| compound | space group | system | theory | remark | result | experimental value |
|---|---|---|---|---|---|---|
| tetragonal AgCuAl₂S₄ | I-4 | - | PET-MAD-S 1.6 (machine-learned potential) | - | lowest optical phonon at the zone centre (negative if imaginary) 53.28 cm⁻¹ | - |
| Ga2AlP3 | Cc | - | PBE+D3 | - | computed band gap 1.61 eV | - |
| YInN2 | P-4m2 | - | MACE-MPA-0+D3(BJ) (machine-learned potential) | - | formation energy -0.75 eV per atom | - |
| NiO | Fm-3m | +0.8% biaxial strain in the (110) plane | DFT (r2SCAN) | not the ground state | largest spin moment on one atom 1.696 μB | unstrained NiO (Fm-3m): ordered moment 1.8 μB (for Ni, antiferromagnetic) |
| triclinic Cs₂Li₂SiO₄ | P-1 | (100) in-plane biaxial strain of -3.6%, no out-of-plane cell relaxation | DFT (PBE) | - | mean in-plane stress, positive in tension -3.936 GPa | - |
| monoclinic ordered In₀.₁₂₅Ga₀.₇₅Al₀.₁₂₅N | Cm | -1.5% [100] uniaxial strain | GFN1-xTB (tight binding) | - | volume 13.3 Å³ per atom | - |
| hexagonal yttrium disilicide | - | - | DFT (PBE) | - | volume 19.1 Å³ per atom | volume 17.53 Å³/atom (diffraction) |
| BaSr2Ti3O9 | P4/mmm | +0.8% biaxial strain in the (001) plane | GLLB-SC | - | computed band gap 3.78 eV | - |
| tetragonal Pb₂RuHfO₆ | I4/m | - | SCAN | - | density of states within about 0.2 eV of the Fermi level 0.276 states/eV per atom; spin polarisation near the Fermi level -100 %; largest spin moment on one atom 1.398 μB | - |
| orthorhombic K₂MnS₂ | Ibam | +0.8% [100] uniaxial strain | DFT (PBEsol) | - | lattice constant a 6.841 Å; lattice constant b 12.47 Å; lattice constant c 6.161 Å; density 2.493 g/cm³; mean distance to the nearest neighbour 2.697 Å; shortest distance from S to its first shell of neighbours 2.406 Å | K2MnS2 (Ibam): a = 6.932, b = 12.636, c = 6.179 Å (diffraction, on the paper's own axes) |
| PbCaCu2Se4 | P4/mmm | - | DFT (PBE) | - | density of states within about 0.2 eV of the Fermi level 0.322 states/eV per atom | - |
| monoclinic GeSi₂N₄ | Pm | - | B3LYP | - | computed smallest direct gap 5.619 eV | - |
| trigonal TiHfCN | P3m1 | - | DFT (PBE) | - | density of states within about 0.2 eV of the Fermi level 0.579 states/eV per atom; mean Fermi velocity 3.108 10⁵ m/s | - |
| Al4PAsSb2 | P1 | on the lattice of Ga4PAsSb2 | DFT (PBE) | - | mean distance to the nearest neighbour 2.493 Å; mean distance from the Al site to its 4 nearest neighbours 2.568 Å | - |
| orthorhombic TaSiGe | F222 | - | MACE-MPA-0 (machine-learned potential) | - | volume 15.4 Å³ per atom | - |
| rhombohedral AuAlSe₂ | R3m | - | PET-OMat-S (machine-learned potential) | - | bulk modulus 25 GPa | - |